{"formula": "BeB2C2", "sg": "Pnma", "xc": "DFT-r2SCAN", "cell volume per atom [Å³/atom]": 7.7}
{"formula": "cesium strontium bromide", "sg": "Pnma", "xc": "r2SCAN+rVV10", "elastic shear modulus [GPa]": 7, "modulus of elasticity in tension [GPa]": 19}
{"formula": "Ni5Sc", "sg": "P6/mmm", "xc": "DFT-r2SCAN", "elastic shear modulus [GPa]": 85.6, "modulus of elasticity in tension [GPa]": 221}
{"formula": "PtCoF6", "sg": "R-3", "xc": "r2SCAN+U", "D_calc [g/cm3]": 6.20, "energy above the convex hull of competing phases [meV atom⁻¹]": -88, "lab value": "density 6.09 g/cm³ (LiSbF6 type, powder)"}
{"formula": "BeGa2S4", "sg": "I-4", "xc": "G0W0 from r2SCAN", "calculated E_g,dir − E_g (G0W0, no excitonic effects) [eV]": 0.00}
{"formula": "TiLiF4", "sg": "I4_1/a", "xc": "r2SCAN+U", "highest magnetic moment on any atom [μB]": 0.77, "μ_0M_s [T]": 0.20, "E(lowest non-FM order) − E(FM) [meV per magnetic atom]": 1}
{"formula": "ordered Na0.25Li0.75SiF5", "sg": "I4_1/a", "xc": "DFT-r2SCAN", "cell volume per atom [Å³/atom]": 11.2}
{"formula": "Ag3K2CsSb2", "sg": "R-3m", "xc": "DFT-HSE06", "calculated band-gap energy [eV]": 1.65}
{"formula": "beta-osmium tetraphosphide", "xc": "r2SCAN+rVV10", "D_calc [g/cm3]": 6.70, "energy above the convex hull of competing phases [meV atom⁻¹]": -37, "E_coh [eV atom⁻¹]": 5.03, "lab value": "density 6.73 g/cm³ (h (triclinic), 298 K, X-ray density)"}
{"formula": "cubic BaFeO3", "sg": "Pm-3m", "xc": "DFT-PBE", "magnetization M [μ_B/atom]": 0.73, "lab value": "saturation moment per atom 0.7 μB (cubic perovskite, powder, in a saturating field, magnetisation)"}
{"formula": "H2IBrO2", "sg": "P-1", "xc": "PBE+D3", "calculated band-gap energy [eV]": 1.59}
{"formula": "TaAuTl2Se4", "sg": "C2", "case": "start: r²SCAN", "xc": "G0W0 from r2SCAN", "minimum direct band gap E_g (G0W0 on r2SCAN) [eV]": 2.41, "smallest vertical gap minus band gap by single-shot GW on r2SCAN orbitals [eV]": 0.56}
{"formula": "Mn2BiNaO6", "sg": "R3", "xc": "DFT-HSE06", "calculated lowest direct bandgap [eV]": 2.69}
{"formula": "IrMg2H5", "sg": "Cmcm", "xc": "r2SCAN+rVV10", "cell volume per atom [Å³/atom]": 8.9}
{"formula": "lithium orthoniobate", "sg": "P-3m1", "xc": "DFT-HSE06", "calculated lowest direct bandgap [eV]": 6.72}
{"formula": "ordered Mg0.5Hg0.5", "sg": "P6_3/mmc", "xc": "DFT-r2SCAN", "calculated band-gap energy [eV]": 0.00, "lab value": "Mg0.5Hg0.5 (B2, CsCl type, Pm-3m): band gap 0 eV (a metal, no gap)"}
{"formula": "VS", "sg": "Cmcm", "xc": "DFT-r2SCAN", "D_calc [g/cm3]": 4.38, "energy above the convex hull of competing phases [meV atom⁻¹]": -96, "E_coh [eV atom⁻¹]": 5.13, "lab value": "VS (hexagonal, P63/mmc): density 4.89 g/cm³ (theoretical density)"}
{"formula": "LiAlO2", "sg": "I41/amd", "xc": "r2SCAN0", "calculated band-gap energy [eV]": 9.81}
{"formula": "U2C3N", "sg": "C2/m", "xc": "DFT-r2SCAN", "D_calc [g/cm3]": 11.25, "energy above the convex hull of competing phases [meV atom⁻¹]": 61, "E_coh [eV atom⁻¹]": 7.00, "electronic DOS g(E_F) [per eV per atom]": 0.44}
{"formula": "LuAM", "sg": "P2_1/c", "xc": "DFT-HSE06", "calculated lowest direct bandgap [eV]": 5.76, "D_calc [g/cm3]": 7.64, "energy above the convex hull of competing phases [meV atom⁻¹]": 30}
{"formula": "LuAP", "sg": "P6_3cm", "xc": "DFT-HSE06", "calculated lowest direct bandgap [eV]": 5.59, "D_calc [g/cm3]": 7.39, "energy above the convex hull of competing phases [meV atom⁻¹]": 66, "lab value": "LuAlO3 (perovskite, Pnma): density 8.34 g/cm³ (single crystal)"}
{"formula": "CuS", "sg": "P4/nmm", "xc": "DFT-PBE", "magnetization M [μ_B/atom]": 0.00}
{"formula": "MnCsSeS", "sg": "Immm", "xc": "DFT-r2SCAN", "bulk modulus K [GPa]": 14}
{"formula": "CuLi5Se3", "sg": "P3m1", "xc": "DFT-HSE06", "calculated lowest direct bandgap [eV]": 2.73, "D_calc [g/cm3]": 3.58}